When ScNb2Mn3 (P4/mmm) is calculated with GGA-PBEsol, the volume is 14.3 Å³/atom. When TaNi5 (Cmmm) (-0.75% isotropic strain within the (001) plane) is calculated with HSE, the density of states within about 0.2 eV of the Fermi level is 0.427 states/eV per atom, the energy relative to the unstrained cell is 1.239 meV/atom and the mean in-plane stress, positive in tension is -2.345 GPa. When VSnS2Se2 (P-3m1) (-2% isotropic strain within the (0001) plane) is calculated with LDA, the density of states within about 0.2 eV of the Fermi level is 0.342 states/eV per atom, the spin polarisation near the Fermi level is 27.91 % and the largest spin moment on one atom is 0.896 μB. When ScIrCoGa (F-43m) is calculated with GGA-PBEsol, the bulk modulus is 188 GPa. We ran HSE on CaInVF6 (P312) ([0001] axis strained uniaxially by -1.5%) and found that its lowest optical phonon at the zone centre (negative if imaginary) is 51.68 cm⁻¹. When Be2Mg2SeTe3 (P-4m2) is calculated with DD-RSH-CAM, the calculated band gap is 3.19 eV. When MgAgGaTe3 (Cm) is calculated with GGA-PBEsol, the lowest optical phonon at the zone centre (negative if imaginary) is 28.82 cm⁻¹, the mean lattice thermal conductivity at 300 K is 2.274 W/(m K) and the mean lattice thermal conductivity at 300 K with a single isotope of each element is 2.295 W/(m K). We ran GGA-PBEsol on BaNi2Cu3 (P6/mmm) and found that its lowest optical phonon at the zone centre (negative if imaginary) is 83.66 cm⁻¹, its resistivity from phonons at 300 K (in the basal plane) is 19.37 μΩ cm, its resistivity from phonons at 300 K (along c) is 17.32 μΩ cm, its electron-phonon coupling constant λ is 0.261 and its electrons' mean free path at 300 K is 8.832 nm. When barium orthogermanate (I4/mmm) is calculated with HSE, the lowest optical phonon at the zone centre (negative if imaginary) is 102.4 cm⁻¹. When GaAlO3 (R3m) (at 2 GPa) is calculated with M06-2X, the calculated band gap is 8.13 eV. Experimentally, GaAlO3 (alloy, R-3c) has a band gap of 6.45 eV (film, XPS energy-loss onset). When MgY2Ni2 (Immm) (external pressure of 1.5 GPa) is calculated with PET-OMat-S (machine-learned potential), the volume is 19.6 Å³/atom. We ran LDA on TiAgGa (Amm2) and found that its volume is 15.6 Å³/atom. We ran SCAN on MoNi2Al (P6_3/mmc) (remark: doubtful: it includes the strain energy of another functional's geometry) and found that its energy of formation is -0.24 eV/atom. When Ta2W2Ir (I4/mmm) is calculated with MS-B86bl, the volume is 16.2 Å³/atom. When CaLa2TiO6 (C2/m) is calculated with r²SCAN, the volume is 13.6 Å³/atom. We ran PBEsol+DMFT on NbTa2 (Fd-3m) (same cell size and shape as ZrTa2) and found that its largest lasting moment of a d shell in the paramagnet is 0.132 μB, its largest instantaneous moment of a d shell is 1.777 μB and its mass enhancement of the quasiparticles is 1.050. We ran HSE on PdTeSe (P2_1/m) (remark: doubtful: it includes the strain energy of another functional's geometry) and found that its energy relative to the P3m1 structure is 10.93 meV/atom. We ran HSE on Cd4Hg3S6Se (R3m) (external pressure of 4 GPa) and found that its calculated band gap is 0.76 eV. When cubic Laves phase YbCo2 is calculated with HSE, the lowest optical phonon at the zone centre (negative if imaginary) is 85.74 cm⁻¹. We ran GGA-PBEsol on WRuIr2 (Cmcm) and found that its density of states within about 0.2 eV of the Fermi level is 0.408 states/eV per atom, its shear modulus (Hill average) is 228.3 GPa, its Young's modulus (Hill average) is 569.8 GPa, its Poisson's ratio (Hill average) is 0.248, its longitudinal speed of sound in a polycrystal is 5.881 km/s and its transverse speed of sound in a polycrystal is 3.406 km/s. When molybdenum disilicide (P4/mmm) is calculated with r²SCAN, the resistivity times mean free path, ρλ (along c) is 5.586 10⁻¹⁶ Ω m². We ran HSE12s on wolframite-type scandium tantalate (+1.5% biaxial (010) strain at constant perpendicular cell length) and found that its lowest optical phonon at the zone centre (negative if imaginary) is 117.6 cm⁻¹. We ran PET-OMat-S (machine-learned potential) on Sc2RuCd2 (I4/mmm) (same cell size and shape as Sc2RuZn2) and found that its lowest optical phonon at the zone centre (negative if imaginary) is 120.6 cm⁻¹. We ran GGA-PBEsol on Mg4CuAl (I422) and found that its phonon-limited resistivity at 300 K is 8.5 μΩ cm. When TiMo2AlC2 (P63/mmc) is calculated with LDA, the density of states within about 0.4 eV of the Fermi level is 0.443 states/eV per atom. We ran SOGGA11-X on TiSnS4 (P-3m1) (+0.75% isotropic strain within the (0001) plane) and found that its calculated band gap is 2.94 eV. When TaNb2V2Mo (Cmmm) is calculated with GGA-PBEsol, the density of states within about 0.2 eV of the Fermi level is 1.336 states/eV per atom, the shear modulus (Hill average) is 55.31 GPa, the Young's modulus (Hill average) is 152.1 GPa, the Poisson's ratio (Hill average) is 0.374, the longitudinal speed of sound in a polycrystal is 5.263 km/s and the transverse speed of sound in a polycrystal is 2.357 km/s. When lead metaniobate (C2/m) is calculated with vdW-DF-C09, the calculated band gap is 2.31 eV. When CaMnBrCl5 (P1) is calculated with rVV10, the bulk modulus is 16 GPa. When MgHfIrZn (F-43m) (on the lattice of MgTiIrZn) is calculated with r²SCAN, the phonon-limited resistivity at 300 K is 24.5 μΩ cm. We ran r²SCAN on Si3GeSn2 (I-4m2) (+3% biaxial strain in the (001) plane, other dimensions held) and found that its energy relative to the unstrained cell is 20.63 meV/atom and its mean in-plane stress, positive in tension is 4.176 GPa. We ran GGA-PBEsol on In2Al2P3Sb (R3m) (+2% biaxial (11-20) strain at constant perpendicular cell length) (remark: doubtful: the gap is so narrow that the bands may be crossed or inverted) and found that its calculated band gap is 0.10 eV.